DFT results

Within PBEsol, Li2PbGeS4 in I-42m is found to have an E_f of -0.85 eV atom⁻¹.
Within HSE06, Pt2CdGa in P4/mmm (remark: without LO-TO splitting) is found to have a highest-frequency Γ mode without LO–TO splitting of 216 cm-1.
Cd3ZnSe4 in Amm2 (+3.6% [010]/[100] shear strain) was studied in PBEsol (remark: without LO-TO splitting), where its highest-frequency Γ mode without LO–TO splitting equals 195 cm-1.
Within PET-OMat-S (machine-learned potential), MgCd2Zn2S5 in Imm2 (+0.5% biaxial strain in the (001) plane) is found to have a lowest zone-centre optic mode frequency (negative when imaginary) of 44.82 cm-1.
Within MACE-MPA-0 (machine-learned potential), Zr3CuZn2 in P4mm is found to have a second-order elastic constant C44 of 52.95 GPa, a ν (Hill average) of 0.321, a longitudinal wave speed c_L in a polycrystal of 4.391 km/s, a transverse sound velocity v_t of the polycrystalline aggregate of 2.256 km/s and a Debye temperature Θ_D from the average sound velocity of 285.3 K.
SnS in Pnma (ε_[001] = +1.2%, uniaxial) was studied in optB86b-vdW, where its strain energy E_s equals 0.238 meV/atom and its uniaxial stress (+ tensile, − compressive) equals 0.279 GPa.
TlScF6 in R-3 (at 20 GPa) was studied in MACE-MPA-0 (machine-learned potential), where its lowest zone-centre optic mode frequency (negative when imaginary) equals -59.03 cm-1.
Within rVV10, trigonal Se (ε_[0001] = +1%, uniaxial) is found to have a strain energy E_s of 0.489 meV/atom and a uniaxial stress (+ tensile, − compressive) of 0.589 GPa.
Hf3RuCd2 in P4/mmm was studied in PBEsol, where its E_f equals -0.23 eV atom⁻¹.
Within MS-PBEl, Ag2ZnPbTe4 in I-42m is found to have a volume of 32.8 Å^3/atom.
Within PBEsol, CoSb3 skutterudite (P = 1.5 GPa) is found to have a volume of 22.3 Å^3/atom. In experiments on CoSb3 (Im-3) at ambient pressure, the volume is 23.05 Å³/atom (diffraction).
NaAg2BiBr3Cl3 in P1 was studied in CAM-B3LYP, where its calculated minimum direct band gap equals 6.524 eV.
Within HSEsol+SOC, Ba2AuCu in Amm2 (at the lattice parameters of Ca2AuCu) is found to have a calculated energy band gap of 0.00 eV.
Within PET-OMat-S (machine-learned potential), Ni2CuGa in P4/mmm is found to have a volume of 11.7 Å^3/atom.
CuSnAs2 in I-42d was studied in PBEsol, where its volume equals 23.5 Å^3/atom.
TiPt6Si4 in P-6m2 was studied in r2SCAN, where its E_f equals -0.72 eV atom⁻¹.
Mg3PCl3 in Pm-3m was studied in LDA, where its calculated energy band gap equals 2.18 eV.
AlCo2Ni in P4/mmm was studied in HISS (remark: doubtful: it relaxed to a cell whose proportions differ from the given one's by over 8%), where its calculated energy band gap equals 0.00 eV.
Within HSE06, Cu2HgGeS2Te2 in C2 is found to have a calculated minimum direct band gap of 0.752 eV and an orientationally averaged effective hole mass (harmonic average) of 0.213 mₑ.
ScInN2 in Cm was studied in r2SCAN, where its lowest zone-centre optic mode frequency (negative when imaginary) equals 100.8 cm-1.
Y3Zn in P4/mmm was studied in rMS-RPBEl, where its density of electronic states g(E) within roughly 0.2 eV on either side of the Fermi level equals 1.274 states/eV per atom and its average v_F equals 2.256 10⁵ m/s.
Na2SnZrSe4 in P2/m was studied in r2SCAN, where its volume equals 24.9 Å^3/atom.
Within PBEsol, Mo5RuCuAl in Pmm2 (remark: without LO-TO splitting) is found to have a highest-frequency Γ mode without LO–TO splitting of 370 cm-1.
Sc2YGaN4 in R3m was studied in PET-OMat-S (machine-learned potential) (remark: without LO-TO splitting), where its highest-frequency Γ mode without LO–TO splitting equals 622 cm-1.